First-principles data

Within r²SCAN+D3(BJ), Ag₂LiPCl₆ [R3] ((0001) in-plane biaxial strain of -2%) is found to have a calculated Eg of 3.31 eV.

Within DFT-HSE06, CuSn2 [Fm-3m] is found to have a calculated Eg of 0.00 eV.

Within HSE06+D3, CFN [Imm2] (at 2 GPa) is found to have a calculated Eg of 7.45 eV.

Within DFT-HSE06, Pd₂NdSrAs₂ [Imm2] is found to have a calculated Eg of 0.00 eV.

Cu2GaAlO2Se2 [C2] was studied in mBEEF, where its calculated Eg equals 0.00 eV.

Within DFT-HSE06, Au₂UGe₂ [I4/mmm] (remark: not the ground state) is found to have a calculated Eg of 0.00 eV.

Within SCAN, Al₂Ga₃P₄Sb [Imm2] ((001) in-plane biaxial strain of +3%) is found to have a calculated Eg of 0.94 eV.

Within DFT-HSE06, fergusonite NbYO₄ ((010) in-plane biaxial strain of -1.5%) is found to have a calculated Eg of 5.26 eV. Experiment gives unstrained NbYO4 (monoclinic fergusonite, C2/c) a band gap of 4.55 eV (powder, UV-vis diffuse reflectance).

Within DFT-r2SCAN, Au₃CuRb₄O₈ [Cm] (under 0.5 GPa pressure) (remark: doubtful: two programs disagree under PBEsol) is found to have a calculated Eg of 0.99 eV.

Within DFT-HSE06, Co₅Ta₃ [Cmmm] is found to have a calculated Eg of 0.00 eV.

NiRuVSi₃ [Pmm2] was studied in r²SCAN+rVV10, where its calculated Eg equals 0.00 eV.

Within DFT-HSE06, Mn₇Co [Fm3̄m] (remark: not the ground state; doubtful) is found to have a calculated Eg of 0.00 eV.

Co₂MoY₂ [Immm] was studied in vdW-DF-cx, where its calculated Eg equals 0.00 eV.

Within DFT-HSE06, HfTi₃CN₃ [P4/mmm] is found to have a calculated Eg of 0.00 eV.

Sc6S2OSe6 [Imm2] was studied in GW (G0W0@r²SCAN), where its calculated Eg equals 4.17 eV.

Within r²SCAN0, Al₄InPSb₄ [I4̄] is found to have a calculated Eg of 2.55 eV.